Computed values

1. Ti4B3C [Pm-3m, #221]: PET-OMAD-S (machine-learned potential) volume 11 Å³ per atom
2. GdCuIn intermetallic [P-62m, #189]: SevenNet-l3i5 (machine-learned potential) volume 22 Å³ per atom
3. strontium pyrotantalate (Sr2Ta2O7) [Cmc21, #36], under uniaxial strain of -0.75% in the [010] direction: DFT (PBEsol) volume 14 Å³ per atom; vs experiment: unstrained Sr2Ta2O7 (Cmc21): volume 13.84 Å³/atom (diffraction)
4. ZrFeCo4 intermetallic [F-43m, #216]: EAM (force field) volume 13 Å³ per atom
5. Cs3K2AgSb2 (cesium potassium silver antimonide) [R-3m, #166]: DFT (PBEsol) volume 40 Å³ per atom
6. AgZnInTe3 (silver zinc indium telluride) [Cm, #8]: MACE-MPA-0 (machine-learned potential) volume 33 Å³ per atom
7. C10H4N2S2 [P-1, #2]: r2SCAN+D3(BJ) volume 12 Å³ per atom; vs experiment: volume 12.78 Å³/atom (173 K, diffraction)
8. ZrTaC2 [P-3m1]: r2SCAN+SOC volume 12 Å³ per atom
9. Zr2TaC2 (zirconium tantalum carbide) [C2/c, #15]: PET-OMat-S (machine-learned potential) volume 15 Å³ per atom
10. Sr2RhPt3Si4 (strontium rhodium platinum silicide) [P-4m2, #115]: DFT (PBEsol) volume 18 Å³ per atom
11. Mg14Si5O24 [Pbam], +1% biaxial strain in the (001) plane: DFT (r2SCAN) volume 10 Å³ per atom; vs experiment: unstrained Mg14Si5O24 (Pbam): volume 9.72 Å³/atom (diffraction)
12. In [I4/mmm]: hybrid DFT (HSE06) volume 27 Å³ per atom; vs experiment: volume 26.02 Å³/atom (diffraction)
13. rock-salt mercury monoxide [Fm-3m, #225], under an applied pressure of 16 GPa: MS2 volume 13 Å³ per atom; vs experiment: HgO (Imm2) at ambient pressure: volume 16.13 Å³/atom (diffraction)
14. CTe2 [P42/mnm], at 2 GPa: r2SCAN+rVV10 volume 30 Å³ per atom
15. NaSrGeNbO6 [F-43m, #216]: DFT (PBEsol) volume 11 Å³ per atom
16. GaAlS2Se [Cmc21, #36]: MACE-MPA-0+D3(BJ) (machine-learned potential) volume 21 Å³ per atom